DFT results

trigonal GeBiSb3Te7 (No. 156)
functional: rev-vdW-DF2
formation energy: -0.1 eV/atom

monoclinic YInSi2O7 (No. 5)
functional: MACE-MPA-0 (machine-learned potential)
formation energy: -2.9 eV/atom

orthorhombic ZrNiSi2 (No. 25)
functional: GGA-PBE
remark: doubtful: it includes the strain energy of another functional's geometry
formation energy: -0.5 eV/atom

orthorhombic MgZnO2 (No. 40)
functional: GGA-PBE
formation energy: -2.0 eV/atom

rhombohedral Li2NbOsO6 (No. 146)
functional: SCAN
remark: doubtful: it includes the strain energy of another functional's geometry
formation energy: -2.1 eV/atom

monoclinic Na2Ti3CrO9 (No. 12)
functional: PBE+U
formation energy: -2.9 eV/atom

PdTaVS6, atomically thin sheet
functional: DFT-LDA
formation energy: -0.7 eV/atom

monoclinic Ge7Si5 (No. 8)
functional: GGA-PBEsol
formation energy: 0.0 eV/atom

CoIrGeSi (Pmn21)
functional: GGA-PBE
remark: doubtful: it relaxed to a cell whose proportions differ from the given one's by over 8%
formation energy: -0.3 eV/atom

orthorhombic In2GaAlAs4 (No. 25)
functional: DFT-LDA
remark: doubtful: it includes the strain energy of another functional's geometry
formation energy: -0.3 eV/atom

In2GaYTe6 (P-6m2)
functional: MACE-MPA-0 (machine-learned potential)
formation energy: -0.4 eV/atom

hexagonal ZrCo6Ge6 (No. 191)
functional: r²SCAN
formation energy: -0.2 eV/atom

trigonal TiSn3Se8 (No. 164)
functional: PET-MAD-S 1.6 (machine-learned potential)
remark: doubtful: it includes the strain energy of another functional's geometry
formation energy: -0.6 eV/atom

Ho2Pt7NiSi (Amm2)
functional: GGA-PBE
formation energy: -0.8 eV/atom

C15b Laves phase MgCu4Sn
functional: GGA-PBE
formation energy: -0.1 eV/atom

mohite (dicopper tin trisulfide)
functional: revTPSS
remark: doubtful: it includes the strain energy of another functional's geometry
formation energy: -0.3 eV/atom
lab value: formation enthalpy = -263.8 kJ/mol (powder, measured enthalpy of 2CuS + SnS reaction)

monoclinic Rb2Co4O7 (No. 12)
functional: PBE+U
formation energy: -1.3 eV/atom

SrSiP2 (P3m1)
functional: rVV10
formation energy: -0.2 eV/atom

GeSi7C8 (R3m)
functional: SevenNet-l3i5 (machine-learned potential)
formation energy: -0.2 eV/atom

AgCo3 (Pm-3m)
functional: MACE-MPA-0 (machine-learned potential)
formation energy: 0.4 eV/atom

trigonal GeSn2S2Se4 (No. 156)
functional: rev-vdW-DF2
formation energy: -0.3 eV/atom

monoclinic ScIn3Ga2As6 (No. 8)
functional: GGA-PBE
remark: doubtful: it includes the strain energy of another functional's geometry
formation energy: -0.3 eV/atom

trigonal PbHgSSe (No. 156)
functional: PET-MAD-S 1.6 (machine-learned potential)
formation energy: -0.4 eV/atom

monoclinic HfGe4SiN8 (No. 12)
functional: PET-OMat-S (machine-learned potential)
formation energy: -0.3 eV/atom